Simulation summary

With SCAN, we obtain for brucite Mg(OH)2 (P-3m1, #164) (remark: without LO-TO splitting) a highest optical phonon frequency at Γ of 3806 cm-1. Experiment gives it a highest zone-centre phonon of 3696 cm⁻¹ (brucite, powder, FTIR). With AM05, we obtain for delta-AlO(OH) (Pmn21, #31) a B0 of 171 GPa. In experiments on it, the bulk modulus is 162.9 GPa (single crystal, Brillouin scattering). Calculations on Lu5In3 (P63/mcm, #193) with DFT-PBE yield an enthalpy of formation of -0.33 eV atom⁻¹. With rev-vdW-DF2, we obtain for MgCr2O4 (Cmcm, #63) a G (polycrystalline average) of 99.7 GPa, an orientation-averaged Young's modulus of 255 GPa, a Poisson coefficient ν in the isotropic approximation of 0.279, a C11 of 346 GPa, a C12 of 116 GPa and a C13 of 73.5 GPa. With vdW-DF-cx, we obtain for wurtzite CdSe (P63mc) an enthalpy of formation of -0.54 eV atom⁻¹. Measurements on it find a formation enthalpy of -32.6 kcal/mol, or -0.707 eV/atom (300 K). Calculations on PbFCl-type SrClF with RPBE yield a C33 of 46.5 GPa, a C44 of 18.8 GPa and a C66 of 20.6 GPa. Experiment gives it a C33 of 76.8 GPa (ultrasonic and Brillouin scattering), a C44 of 28.7 GPa (ultrasonic and Brillouin scattering) and a C66 of 31.5 GPa (ultrasonic and Brillouin scattering). With DFT (r2SCAN), we obtain for Nd3Ga3Ge2O10S3 (P-62c) an enthalpy of formation of -2.35 eV atom⁻¹. Calculations on 1T-NiTe2 with PBE+D3 (remark: D3 may have made this false) yield a cell length a of 3.846 Å and a cell parameter along the c axis of 5.106 Å. As measured, NiTe2 (P-3m1) has a = 3.869, c = 5.308 Å (melonite, cadmium iodide type). Calculations on coulsonite (FeV2O4) with DFT (r2SCAN) yield a cell length a of 8.377 Å. When it is measured, a = 8.485 Å (cubic). With revPBE+D3, we obtain for AlB2-type MnB2 a longitudinal sound velocity of 9.39 km/s, a shear wave velocity of 5.74 km/s and a Debye temperature θD of 960 K. Experimentally, MnB2 (P6/mmm) has a Debye temperature of 632 K (calorimetric, low-temperature specific heat). Calculations on α-Cs3Sb2Cl9 (P321, #150) with RPBE yield a theoretical band gap of 2.69 eV. As measured, it has an optical gap of 2.86 eV (single crystal, 295 K, UV-vis absorption edge). Calculations on Rb3Ta2AsS11 (Cc, #9) with r2SCAN+rVV10 yield an enthalpy of formation of -1.00 eV atom⁻¹. Calculations on CdO (Fm-3m) with rVV10 yield a νTO(Γ) of 239 cm-1. Experiment gives CdO (Fm-3m) a zone-centre TO phonon of 270 cm⁻¹ (cubic). With PBE0, we obtain for IrS2 (Pnma, #62) (structure from r2SCAN relaxation) a theoretical band gap of 1.81 eV. When it is measured, the optical gap is 0.9 eV (298 K). Calculations on Tl2O (R-3m, #166) with PBE0 yield an enthalpy of formation of -0.51 eV atom⁻¹. As measured, it has a formation enthalpy of -178.7 kJ/mol (298 K). With revPBE+D3, we obtain for NaInSe2 (R-3m, #166) a theoretical band gap of 1.12 eV. With DFT-PBEsol, we obtain for OsTe2 (Pa-3, #205) a cell length a of 6.393 Å. Experiment gives it a = 6.38 Å (C2 (pyrite type), diffraction). With optB88-vdW, we obtain for rock-salt CrN a site-resolved spin magnetic moment of Cr of 2.06 Bohr magnetons. In the lab, it shows an ordered moment of 2.4 μB (for Cr, in the orthorhombic phase below the Néel point, by neutron diffraction). Calculations on Hf3Ge2 (P4/mbm, #127) with r2SCAN+rVV10, corrected for spin-orbit coupling yield an enthalpy of formation of -0.79 eV atom⁻¹. Calculations on Rh2VSn (I4/mmm, #139) with DFT (r2SCAN) yield a cell volume per atom of 15.2 Å³/atom. In the lab, it shows a volume of 15.04 Å³/atom (diffraction). Calculations on monoclinic NiP2 with BEEF-vdW yield a cell volume per atom of 15.1 Å³/atom. In experiments on it, the volume is 14.59 Å³/atom (diffraction). Calculations on K2EuGeSe5 (P21/c, #14) with DFT-PBEsol yield a site-resolved spin magnetic moment of Eu of 6.71 Bohr magnetons. With rVV10, we obtain for TlSe-type TlInSe2 a C33 of 72.4 GPa, a C44 of 11.6 GPa and a C66 of 11.1 GPa. Experiment gives TlInSe2 (I4/mcm) a C33 of 83.54 GPa (single crystal, ultrasonic pulse-echo overlap), a C44 of 11.88 GPa (single crystal, ultrasonic pulse-echo overlap) and a C66 of 11.24 GPa (single crystal, ultrasonic pulse-echo overlap). With MS2, we obtain for Cd2SiO4 (Fddd) a theoretical smallest direct gap of 1.88 eV. With PBE+D3, we obtain for Eu3Fe5O12 (Ia-3d) a C33 of 208 GPa, a C44 of 56.0 GPa and a C66 of 56.0 GPa. As measured, it has a C44 of 76.2 GPa (garnet). Calculations on AuTeI (P21/c, #14) with optB88-vdW yield an enthalpy of formation of -0.10 eV atom⁻¹. Calculations on NiSO4·H2O (C2/c) with optB86b-vdW, Reuss's bound, as under hydrostatic pressure yield a B0 of 66 GPa. In experiments on it, the bulk modulus is 63.4 GPa (single crystal, single-crystal XRD in a diamond-anvil cell to 2.3 GPa). Calculations on CaSnO3 (Pnma, #62) with HSEsol yield a cell volume per atom of 12.0 Å³/atom. In the lab, it shows a volume of 12.42 Å³/atom (diffraction). Calculations on Ag2GeS3 (Cmc21, #36) (structure from r2SCAN relaxation) with DD-RSH-CAM with spin-orbit coupling yield a theoretical band gap of 2.04 eV. In experiments on Ag2GeS3 (Cmc21), the optical gap is 2.04 eV (extrapolated as for an indirect gap, at an unstated temperature, by diffuse reflectance, on a polycrystalline sample). Calculations on Ca3Fe2Si3O12 (Ia-3d) with rev-vdW-DF2 yield a B0 of 144 GPa. Experimentally, Ca3Fe2Si3O12 (Ia-3d) has a bulk modulus of 159 GPa (andradite, single crystal, isothermal, static compression). With BLYP, we obtain for CeNiC2 (Amm2, #38) a C33 of 199 GPa, a C44 of 88.8 GPa and a C66 of 54.3 GPa. With r2SCAN+D3, we obtain for AgPd(IO3)3 (P-1, #2) an enthalpy of formation of -0.33 eV atom⁻¹.